Cu₃AsSe₄ [I4̄2m] by HSEsol → total magnetic moment per atom 0.00 μB per atom
PdAg₁₈N₆Se₅O₁₈ [P1] by r²SCAN → ΔE_f -0.02 eV per atom
Zn₂GeSe₄ [I4̄2m] by HSE06 → calculated lowest direct bandgap 2.55 eV, calculated electronic band gap E_g with SOC included 2.42 eV, ρ_calc 4.93 g cm⁻³, energy above the lowest-energy combination of other phases 20 meV/atom
Al₂Pt₂Y(112) surface [I4/mmm] by the study of adsorption in the RPA (on RPBE's orbitals and structures) → energy of on-top CO relative to the most favourable alternative site in the random-phase approximation -0.09 eV
PbBaSi₂O₆ [P2₁] by r²SCAN → ΔE_f -2.80 eV per atom
α-trizinc divanadate, gap: HSE06 by the Bethe-Salpeter equation (on r2SCAN's bands, from HSE06's gap) → optical gap (first bright exciton, based on the HSE06 fundamental gap) 3.64 eV
Sc₄Sb₃Te [P6₃/mmc] by r2SCAN+rVV10 → total magnetic moment per atom 0.00 μB per atom
BeAg₂GeS₄ [I4̄] by r²SCAN → ΔE_f -0.53 eV per atom
Nb₃O(112̄3) surface [R3̄c] by r²SCAN → work function φ 4.13 eV
Mo₈HfMn₇Sr₁₆O₄₈ [P1̄] by r2SCAN+U → shear modulus of elasticity 64 GPa, elastic modulus 165 GPa
Mn₃Li₄Cl₁₀ [Cm] by r2SCAN+U+rVV10 (remark: with most of the surface rearranged) → elongation of the crystal's equilibrium form 1.11, degree of flatness of the equilibrium particle shape 1.24, equilibrium crystal shape (ECS) sphericity Ψ 0.90
V₅Ge [P4₂/mmc] by r²SCAN (remark: the magnetic order is undecided) → maximum local magnetic moment 0.10 μ_B, J_s 0.04 T, magnitude of the spin polarization at the Fermi level 1 %, energy of the lowest non-ferromagnetic order relative to the ferromagnetic state 0.0 meV per magnetic atom
trizirconium tetranitride (Zr₃N₄) [Pnma] by DD-r2SCANH with spin-orbit coupling → calculated band gap 2.03 eV; vs experiment: band gap 1.8 eV (optical absorption)
Ti₂GeO₆ [Ibam] by r²SCAN → total magnetic moment per atom 0.00 μB per atom
Sn₄SI₆ [C2/m] by r2SCAN+rVV10 → ΔE_f -0.53 eV per atom
Ir₆VTi₅(123) surface [Immm] by r²SCAN → E_surf 2.18 J m⁻²